Calculated properties

Task: estimate the DFT-LDA result for TaW2MoSe8 in Pmm2, orthorhombic (+2% (010) biaxial strain).
Answer: computed VBM–CBM gap 0.0 eV

Q: What does PBEsol+D3 give for ordered Cd0.75Zn0.25S0.75Se0.25 in R3m, rhombohedral ((10-10) in-plane biaxial strain of +2.4%, no out-of-plane cell relaxation)?
A: The computed direct band gap is 1.046 eV.

Q: What does LAK give for bcc Co?
A: The density of states within about 0.2 eV of the Fermi energy is 0.857 states/eV per atom, the ⟨vF⟩ is 5.295 10⁵ m/s, the spin polarization around the Fermi energy is -70.08 % and the largest atomic spin magnetic moment is 2.084 Bohr magnetons.
Measurements on Co (Im-3m) find an ordered moment of 1.7 μB (film, for Co).

Q: What does PBE+D3(BJ) give for NbSeTe in P63mc, hexagonal?
A: The density of states within about 0.2 eV of the Fermi energy is 1.003 states/eV per atom, the G_Hill is 22.84 GPa, the isotropic Young's modulus in the Voigt–Reuss–Hill (VRH) scheme is 58.71 GPa, the stiffness matrix element C11 is 119.7 GPa, the stiffness matrix element C12 is 39.22 GPa and the stiffness matrix element C13 is 9.35 GPa.

Task: estimate the DFT (r2SCAN) result for KCu2NbSe4 in Ama2, orthorhombic.
Answer: computed direct band gap 1.645 eV

Task: estimate the r2SCAN+rVV10 result for W in Im-3m.
Answer: V/N 16 Å^3/atom
Experimentally, W (Im-3m) has a volume of 15.85 Å³/atom (diffraction).

Task: estimate the DFT (PBE) result for Ge2N2O in Cmc21, orthorhombic.
Answer: directional harmonic mean hole mass ⟨1/mh*⟩⁻¹ 1.512 m0

Task: estimate the HSE06@PBE result for tetragonal YOF in P4/nmm.
Answer: computed direct band gap 6.909 eV
When YOF (R-3m) is measured, the band gap is 7.2 eV (powder).

Task: estimate the rev-vdW-DF2 result for BN in Fmm2 (+2.4% uniaxial strain along [100]).
Answer: me* 0.49 m0

Q: What does DFT-LDA give for LiGaNb2O6 in Pmm2, orthorhombic (at 8 GPa)?
A: The density of states within about 0.2 eV of the Fermi energy is 0.396 states/eV per atom.

Task: estimate the hybrid DFT (HSE06) result for YIn2N3 in P-3m1, trigonal.
Answer: computed VBM–CBM gap 1.7 eV

Q: What does DFT (PBE) give for GeZn2PSb in P4mm, tetragonal?
A: The unit-cell parameter a is 3.967 angstrom, the cell parameter along the c axis is 7.145 angstrom, the density ρ is 5.259 g/cm3, the avg. NN distance rNN is 2.685 angstrom, the shortest Zn–neighbor distance in the first coordination shell is 2.611 angstrom and the maximum first-shell Zn–neighbour separation r_max is 3.011 angstrom.

Task: estimate the PBE0@PBE result for Ba2SnO4 in Pnma, orthorhombic.
Answer: computed VBM–CBM gap 5.3 eV

Q: What does DFT (PBE) give for ScGa2AlN4 in P3m1?
A: The stiffness matrix element C13 is 96.01 GPa, the stiffness matrix element C33 is 290.3 GPa and the stiffness matrix element C44 is 52.68 GPa.

Task: estimate the SevenNet-0 (machine-learned potential) result for PbSi5C3Ge3 in P3m1 (remark: doubtful: it relaxed to a cell whose proportions differ from the given one's by over 8%).
Answer: G_Hill 31.36 GPa, isotropic Young's modulus in the Voigt–Reuss–Hill (VRH) scheme 83.09 GPa, stiffness matrix element C11 119.9 GPa, stiffness matrix element C12 57.52 GPa, stiffness matrix element C13 56.27 GPa and stiffness matrix element C33 132.3 GPa

Task: estimate the PET-OMAD-S (machine-learned potential) result for RbAu3Se2 in P-3m1.
Answer: V/N 28 Å^3/atom
When RbAu3Se2 (P-3m1) is measured, the volume is 28.17 Å³/atom (diffraction).